DFT results

At the r2SCAN level, tetragonal Ba2 Ir3 Pd1 Sn4 (space group #115) shows an average Bader volume of Ba of 24.8 Å3, an average Bader volume of Ir of 27.1 Å3, an average Bader volume of Pd of 21.7 Å3 and an average Bader volume of Sn of 21.0 Å3.
According to HSE06, tetragonal CmSbS (space group #129) has a calculated band gap of 0.00 eV.
At the r²SCAN+rVV10 level, Pb8O5(PO4)2 (space group C2/m) shows an average volume per atom of 16.6 A^3/atom. In the lab, it shows a volume of 16.77 Å³/atom (diffraction).
At the r²SCAN+rVV10 level, monoclinic C4H12O3P2 (space group #15) shows an elastic stiffness constant C46 of -1.1 GPa.